Computed values

monoclinic BaSnP2S6 (space group P2_1)
functional: r2SCAN, static, by perturbation theory
powder-averaged static SHG coefficient: 5.92 pm/V
maximum static SHG coefficient for parallel polarizations: 9.61 pm/V

hexagonal PtS (space group P6_222)
functional: r2SCAN
average volume per atom: 17.1 Å^3/atom
lab value: PtS (P42/mmc): volume 18.36 Å³/atom (diffraction)

trigonal LaTiTaO6 (space group P312)
functional: r2SCANh
theoretical minimum direct band gap: 5.03 eV
theoretical Eg (with SOC): 4.86 eV
crystallographic density Dx: 6.36 g/cm3
decomposition energy ΔEd (compound minus competing phases): 19 meV atom⁻¹

monoclinic Hg3MoO4 (space group P2/c)
functional: r2SCAN, of the electrons alone, at long wavelengths
Δn: 0.969
optical index n: 2.454

Na2TaN2 (space group R-3m)
functional: r2SCAN+rVV10
crystallographic density Dx: 5.63 g/cm3
decomposition energy ΔEd (compound minus competing phases): 67 meV atom⁻¹
cohesive energy: 4.90 eV per atom
density of states at the Fermi energy: 0.22 per eV per atom

monoclinic Ti2NbMo3Ga2 (space group C2)
functional: r2SCAN
remark: the magnetic order is undecided
maximum magnetic moment on an individual atom: 0.22 μB
net magnetization: 0.08 T
magnitude of the spin polarisation of the Fermi-level density of states: 3 %
energetic preference for ferromagnetism over the lowest-lying alternative ordering: 4 meV per magnetic atom

monoclinic (OF2)(SF6) (space group Cm)
functional: the Bethe-Salpeter equation for an X-ray absorption spectrum (on r2SCAN's bands)
BSE absorption cross-section at the first O K-edge peak: 10.35 Mb

hexagonal Cu3ScGa2O6 (space group P6_3/mcm)
functional: r2SCAN+U
total magnetic moment per atom: 0.00 μB per atom

cubic Cu6GeAs (space group Fm-3m)
functional: r2SCAN
average volume per atom: 12.6 Å^3/atom

rhombohedral Gd3InO6 (space group R-3)
functional: Boltzmann equation in r2SCAN
ratio of coherence conductivity κc to total lattice thermal conductivity κL at room temperature (BTE with the r2SCAN functional): 4.21 %
average relative linewidth ⟨Γ/ω⟩ at room temperature from the r2SCAN phonon Boltzmann equation: 1.73 %

MgAl2O4 spinel (space group Fd-3m)
functional: r2SCAN, quasi-harmonic to first order
mean linear thermal expansion coefficient at room temperature from r2SCAN: 5.7 ppm/K
r2SCAN average linear TEC in the range 300–1000 K: 7.8 ppm/K
average Grüneisen parameter at room temperature (r2SCAN): 1.15
r2SCAN thermal pressure coefficient at room temperature: 3.32 MPa/K
lab value: linear thermal expansion coefficient 7.6 10⁻⁶/K (cubic, 298 K), Grüneisen parameter 1.17 (300 K, resonant-sphere elastic moduli with measured thermal expansion)

triclinic NaLaSn2(P2S6)2 (space group P1), gap: HSE06, wavelength: 1550, thickness: 500
functional: an independent-particle absorption spectrum (r2SCAN, shifted to HSE06's gap)
theoretical optical absorption edge minus bandgap: 0.25 eV
refractive index at 1550 nm: 2.56
Δn(1550 nm): 0.086